Task: estimate the DFT-PBEsol result for GeSiO4 (P2).
Answer: V/N 13.2 Å^3/atom

Q: What does MACE-MPA-0 (machine-learned potential) give for In2 O3 (P3₁21, No. 152)?
A: The V/N is 12.7 Å^3/atom.
In experiments on In2 O3 (R-3c), the volume is 12.61 Å³/atom (diffraction).

Task: estimate the DFT-PBEsol result for O2 Ti1 (P6₂22, No. 180).
Answer: V/N 19.7 Å^3/atom
Measurements on O2 Ti1 (P42/mnm) find a volume of 10.40 Å³/atom (diffraction).

Q: What does DFT-PBEsol give for C2 Ge2 Mg2 S1 Se1 (Fmm2, No. 42)?
A: The V/N is 17.4 Å^3/atom.

Q: What does DFT-PBE give for a (110)-oriented surface of Al2 Ni1 Ru1 (P4/mmm, No. 123) (8.4 Å thin film)?
A: The density of states within about 0.2 eV of the Fermi energy is 0.542 states/eV per atom.

Q: What does DFT (LDA) give for a neutral nitrogen self-interstitial (Nᵢ) in Al1 N1 (supercell of 48 atoms, under nitrogen-rich conditions) (remark: doubtful: it includes the strain energy of another functional's geometry)?
A: The ΔEf is 3.72 eV.

Task: estimate the DFT-PBEsol result for a (101)-oriented surface of Bi2 O2 Se1 (I4/mmm, No. 139) (3.7 Å thin film).
Answer: average distance from each atom to its closest neighbor 2.282 Å, distance between the top and bottom atomic planes of the slab 1.976 Å and minimum atomic pair distance r_min 2.121 Å

Task: estimate the PET-OMat-S (machine-learned potential) result for a (001)-oriented surface of rock-salt ScN (Fm-3m, No. 225) (4.5 Å thin film).
Answer: E_surf 1.12 J m⁻²

Q: What does DFT (r2SCAN) give for a neutral oxygen vacancy (VO) (site 3 of 3) in Cr1 O3 (Ama2, No. 40) (supercell of 32 atoms, under oxygen-rich conditions) (remark: doubtful: it includes the strain energy of another functional's geometry)?
A: The ΔEf is 2.13 eV.

Task: estimate the DFT-PBE result for a neutral interstitial nitrogen atom (Nᵢ) in cuprostibite (Cu₂Sb) (calculated in a cell of 24 atoms).
Answer: maximum host-atom displacement 0.293 Å

Q: What does DFT-PBE give for As2 S3 Sb2 Te3 (C2/m, No. 12)?
A: The minimum atomic pair distance r_min is 2.425 Å.

Task: estimate the DFT-PBE result for a neutral silver vacancy (VAg) in Ag1 As4 Co1 (P2₁/c, No. 14) (calculated in a cell of 24 atoms).
Answer: mean radial shift ⟨Δr⟩ of the defect's first neighbours (negative if inward) 0.015 Å and maximum host-atom displacement 1.237 Å